Calculated properties

Compound	Space group	Case	Method	Remark	Volume per atom [Å3/atom]	experimental value
tetragonal strontium titanium oxide	-	ε_biax = -1.5% in the (001) plane	PBEsol	-	11.6	unstrained SrTiO3 (I4/mcm): volume = 11.84 Å³/atom (diffraction)
Cd2ZnS3	P3m1	-	LDA	-	21.9	-
W2N	P-3m1	-	RPBE	-	12.5	-
ZrTiSi2	Pmc21	+1% axial strain in the [100] direction	CHGNet 0.3.0 (machine-learned potential)	-	16.6	-
KCo2Al9	P6/mmm	-	optB88-vdW	-	17.7	-
TiSi2O6	C2	-	r²SCAN	-	14.3	-
Hf2ZrO6	P-3m1	P = 10 GPa	r²SCAN	-	10.4	-
MnFe3Ni3Co	Pmm2	at 9 GPa	r²SCAN	doubtful	11.0	-
In2PAs	Pm	ε_biax = +0.5% in the (001) plane	SevenNet-l3i5 (machine-learned potential)	-	28.2	-
LaGdO2S	P3m1	-	MACE-MPA-0 (machine-learned potential)	-	18.6	-
RuNiBi2	P-3m1	ε_biax = +0.8% in the (0001) plane	PBE	-	20.8	-
PbTiSb2	R3m	-	vdW-DF-cx	-	35.8	-
ZrSi2O6	C222	-2% axial strain in the [100] direction	PET-OMAD-S (machine-learned potential)	-	17.0	-
InGaSe2	P63mc	-	PBE+D3(BJ)	-	26.9	-
SnGe3C4	Pm	-	GFN1-xTB (tight binding)	-	13.3	-
Cd2Zn3SeTe4	R3m	-	Stillinger-Weber (force field)	-	29.3	-
HfTiO4 (hafnium titanate)	I-4m2	P = 3 GPa	PBEsol	-	12.4	-
SnSSe	P2/m	+2% axial strain in the [001] direction	SevenNet-l3i5+D3(BJ) (machine-learned potential)	-	24.7	-
AuCuIn	Cmcm	ε_biax = +1% in the (001) plane	PBE	-	17.8	-
Tl3ZnCl5	I4/mcm	-	PET-OMat-S (machine-learned potential)	-	30.2	-
In2AlAs3	Pm	-	PBEsol	-	26.3	-
YInF6	P4/mmm	-	PET-MAD-S 1.6 (machine-learned potential)	-	19.1	-
Cu2In2SSe3	C2	-	LDA	-	22.6	-
Au2CuSn3	P-3m1	-	PBEsol	-	21.1	-
InN	P63/mmc	-	MACE-MPA-0 (machine-learned potential)	-	13.2	InN (P63mc): volume = 15.39 Å³/atom (diffraction)
Ga8P5As2Sb	R3m	-	PET-OMat-S (machine-learned potential)	-	22.6	-
LaLuO3 (lanthanum lutetium oxide)	P3m1	-	revPBE	-	15.2	-
rock-salt lithium chloride	-	-	r²SCAN	-	16.5	volume = 17.00 Å³/atom (diffraction)
Sn4S2TeSe	Pm	at 6 GPa	LDA	-	23.0	-
Pb8C7Ge	P3m1	-	LDA	-	19.8	-
AgBiO2	R-3m	-	PBEsol	-	18.1	-
MnFe2Co	P2/m	-	MEAM (force field)	-	11.6	-